Simulation summary

AgCo (P-6m2, No. 187) / optB88-vdW / magnetic moment per atom: 0.8 Bohr magnetons per atom
EuFe2As2 (europium iron arsenide) (I4/mmm, No. 139) / PBEsol / magnetic moment per atom: 1.4 Bohr magnetons per atom [experiment: EuFe2As2 (Fmmm): saturation moment per atom = 1.4 μB (in a saturating field, along c, 2 K, SQUID magnetometry)]
LiNiO2 (lithium nickel oxide) (C2/m, No. 12) / PBE / magnetic moment per atom: 0.2 Bohr magnetons per atom
Ni3Pd (110) surface (Pmmm, No. 47), film thickness 4.1 Å / PBEsol / magnetic moment per atom: 0.6 Bohr magnetons per atom
NiCoO4 (P2/m, No. 10), two-dimensional crystal, number of layers: 2 / PBE+D3(BJ) / magnetic moment per atom: 0.2 Bohr magnetons per atom
TiVO4 (Cmmm), (010) surface, 13.2 Å film / PBEsol / magnetic moment per atom: 0.2 Bohr magnetons per atom
TaVO4 (010) surface (Cmmm, No. 65), film thickness 6.7 Å / PBE / magnetic moment per atom: 0.3 Bohr magnetons per atom
Cu4AgCo2 (100) surface (C2/m, No. 12), film thickness 15.8 Å / r2SCAN / magnetic moment per atom: 0.5 Bohr magnetons per atom